Formula  Space group  System  Functional  Remark  Result  measured
tetragonal Zn₂SSe  P4̄m2, no. 115  -  PBEsol  doubtful: it includes the strain energy of another functional's geometry  E_f -0.73 eV atom⁻¹  -
CdI2-type HfSe₂  -  -  GW (G₀W₀@PBE)  -  computed minimum direct energy gap 2.103 eV  smallest direct gap 2.02 eV (1T, reflectivity)
monoclinic HfZr₄V₂N₇  Cm, no. 8  biaxial ε∥ = +2%, (001) plane  PBEsol  -  longest center-to-vertex distance in the Hf coordination polyhedron 2.335 Å; ε⊥ (normal to the (001) plane) -1.205 %  -
cubic BaBrI  F4̄3m, no. 216  under 4 GPa  GLLB-SC  -  computed minimum direct energy gap 6.753 eV  BaBrI (Pnma) at ambient pressure: optical gap 5.3 eV (78 K)
cubic Ba₂ZrTiO₆  Fm3̄m, no. 225  initial space group R3m  r2SCAN+rVV10  doubtful: it includes the strain energy of another functional's geometry  E_f -3.59 eV atom⁻¹  -
lonsdaleite (C)  -  -  rev-vdW-DF2  -  longitudinal acoustic velocity (polycrystalline average) 18.00 km/s; S-wave velocity of the polycrystalline material 12.23 km/s; Debye temperature from elastic constants 2221 K  C (diamond, Fd-3m): longitudinal speed of sound 18240 m/s, or 18.24 km/s, transverse speed of sound 12300 m/s, Debye temperature 2240 K
hexagonal SrSnS₃  P6₃/mmc, no. 194  -  rSCAN  -  computed bandgap energy 0.22 eV  -
TaTi3Si4  Pmmm  +4.5% biaxial strain in the (001) plane  r2SCAN  -  mean density of states in a window of roughly ±0.2 eV centred on EF 0.547 states/eV per atom; energy relative to the unstrained structure 25.76 meV atom⁻¹; ⟨σ∥⟩ (tension positive) 6.225 GPa  -
monoclinic InGa₃O₆  Cm, no. 8  -  PBE+D3(BJ)  doubtful  hole effective mass (harmonic mean over directions) 1.538 m_e  -
monoclinic SnSi₃O₈  P2/m, no. 10  -  PBE  -  S-wave velocity of the polycrystalline material 5.494 km/s; Debye temperature from elastic constants 869.4 K  -
2H-SiC  P63mc  -1% biaxial strain in the (0001) plane  LDA  -  average volume per atom 9.9 Å³/atom  unstrained SiC (P63mc): volume 10.34 Å³/atom (diffraction)
orthorhombic Sn₃SiO₈  Pmmm, no. 47  biaxial ε∥ = +2%, (010) plane  PBE  -  lattice parameter a 3.179 Å; unit-cell edge length b 6.531 Å; c-axis lattice parameter 6.838 Å; ρ 5.991 g cm⁻³; average nearest-neighbour interatomic distance 1.983 Å; distance from silicon to the closest atom in its first coordination shell 1.851 Å  -
trigonal NiPd  P3̄m1, no. 164  -  EAM (force field)  -  C44 38.11 GPa; polycrystalline Poisson's ratio ν (Hill average) 0.355; longitudinal acoustic velocity (polycrystalline average) 4.531 km/s; S-wave velocity of the polycrystalline material 2.150 km/s; Debye temperature from elastic constants 304.7 K  -
monoclinic AgAl₃  C2/m, no. 12  -  PBEsol  -  lattice parameter a 18.52 Å; unit-cell edge length b 2.921 Å; c-axis lattice parameter 4.840 Å; ρ 4.822 g cm⁻³; average nearest-neighbour interatomic distance 2.750 Å; conventional unit cell angle β 96.66 deg  -
hexagonal SnGe  P6₃mc, no. 186  -  PBEsol  -  average volume per atom 28.4 Å³/atom  -
Mg3CdZn2O6  P3m1  +1% biaxial strain in the (0001) plane  SevenNet-l3i5 (machine-learned potential)  -  energy relative to the unstrained structure 1.314 meV atom⁻¹; ⟨σ∥⟩ (tension positive) 1.586 GPa  -
Al8P4Sb3As  R3m  -  mBJ  -  computed minimum direct energy gap 1.216 eV  -
hexagonal IrRhAl₆  P6̄m2, no. 187  -  PET-OMAD-S (machine-learned potential)  -  incompressibility 157 GPa  -
rhombohedral HgZnSSe  R3m, no. 160  -  r2SCAN  -  average volume per atom 24.2 Å³/atom  -
trigonal SnWS₃Se  P3m1, no. 156  biaxial ε∥ = -1%, (0001) plane  PBE+D3(BJ)  -  energy relative to the unstrained structure 3.024 meV atom⁻¹; ⟨σ∥⟩ (tension positive) -2.338 GPa  -
hexagonal GdCuSn  P6₃mc, no. 186  +2% strain along the [11̄00] axis, no transverse cell relaxation  PBE  doubtful  mean density of states in a window of roughly ±0.2 eV centred on EF 0.188 states/eV per atom; spin polarisation near the Fermi level 13.05 %  -
cubic K₂AuGaCl₆  Fm3̄m, no. 225  -  r2SCAN  -  computed bandgap energy 0.00 eV  -
rhombohedral Al₂PAs  R3m, no. 160  -  LDA  -  computed bandgap energy 1.27 eV  -
WC-type HfN  -  -  LDA  -  mean density of states in a window of roughly ±0.2 eV centred on EF 0.732 states/eV per atom; avg. Fermi velocity vF 3.531 10⁵ m/s; E − E_rocksalt 405.6 meV atom⁻¹  -